Simulation summary

formula & symmetry & case & functional & computed electronic band gap [eV] & experimental value \\
\hline
TiCuZn & P4mm, no. 99 & - & HISS & 0.00 & - \\
In2Ga5P3Sb4 & R3m & - & HISS & 0.29 & - \\
ordered HgSe$_{0.25}$S$_{0.75}$ & Amm2, no. 38 & - & HSE06 & 0.34 & - \\
TaCu & P$\bar{6}$m2, no. 187 & - & vdW-DF & 0.00 & - \\
BaSr$_3$Mg$_2$As$_4$ & Cm, no. 8 & uniaxially strained by -0.75% along [001] & HSE06 & 1.72 & - \\
ScZr$_3$ & Pmm2, no. 25 & - & sX-LDA & 0.00 & - \\
Ti$_4$PAsBiSb & P2/m, no. 10 & +1.5% equibiaxial strain in (001) & HISS+SOC & 0.00 & - \\
Cs$_2$Ag$_3$H$_5$ & C2/m, no. 12 & - & DD-r2SCANH & 2.61 & - \\
Sc$_2$PC & R$\bar{3}$m, no. 166 & lattice parameters set to Sc$_2$PO values & HSE06 & 0.00 & - \\
KInMoWO8 & P3m1 & - & r2SCAN & 4.65 & - \\
Hf$_4$CN$_3$ & Pm$\bar{3}$m, no. 221 & - & HSE06 & 0.00 & - \\
CaMoO$_4$ & Cmcm, no. 63 & - & DD-PBE0 & 6.28 & CaMoO4 (tetragonal scheelite, I41/a): band gap = 3.79 eV (powder, UV-vis diffuse reflectance) \\
Zr$_3$Mg$_2$ & R$\bar{3}$m, no. 166 & lattice parameters set to Ti$_3$Mg$_2$ values & HSE06 & 0.00 & - \\
Rb$_2$TlSbO$_4$ & Imm2, no. 44 & - & PBEsol0 & 4.63 & - \\
BaBi2S4 & R-3m & - & GAM & 1.27 & - \\
HfTi3Mo2Pt2 & I4mm & +2.4% biaxial strain in the (110) plane & HSE06 & 0.00 & - \\
FeAl & Cmcm, no. 63 & - & PBEsol+DMFT & 0.00 & FeAl (Pm-3m): band gap = 0 eV (metallic, no gap) \\
PdSe$_2$Cl$_6$ & P$\bar{1}$, no. 2 & P = 4 GPa & rVV10 & 1.22 & - \\
1T-ZrTe$_2$ & - & uniaxially strained by +3% along [1$\bar{1}$00] & rVV10 & 0.00 & - \\
BiSc3Te6 & R3m & - & r2SCAN+rVV10 & 0.49 & - \\
B$_4$TiY & Immm & - & HISS & 0.00 & - \\
CaYCd$_2$ & Fm$\bar{3}$m, no. 225 & - & HSE12s+SOC & 0.00 & - \\
BeCd3Te3S & Cm & on the lattice of BeZn3Te3S & r2SCAN & 1.78 & - \\
ordered In$_{0.5}$Al$_{0.5}$P & P3m1, no. 156 & - & mBEEF & 2.04 & In0.5Al0.5P (zincblende random alloy, F-43m): smallest direct gap = 2.6 eV (film, low-temperature optical absorption) \\
SrCaBi$_2$O$_6$ & R3, no. 146 & -2.25% equibiaxial strain in (10$\bar{1}$0) & HSE06 & 3.50 & - \\
BaSr$_3$Au$_4$Sb$_4$ & C2/m, no. 12 & - & r2SCAN & 0.00 & - \\
SnPbZn$_2$SeTe$_3$ & Pm, no. 6 & - & BEEF-vdW & 0.47 & - \\
Sr$_2$SeH$_2$ & I4/mmm, no. 139 & lattice parameters set to Sr$_2$TeH$_2$ values & HSE06 & 3.06 & - \\
In$_5$GaN$_2$P$_2$As$_2$ & P1, no. 1 & - & PBEsol & 0.00 & - \\
CaTlInBr$_4$ & Cm, no. 8 & - & LDA & 2.68 & - \\
CaBi$_2$S$_3$O & Cm, no. 8 & - & HSE06 & 1.75 & - \\
SiC & Imm2, no. 44 & - & optB88-vdW & 0.74 & SiC (4H, P63mc): band gap = 3.3 eV \\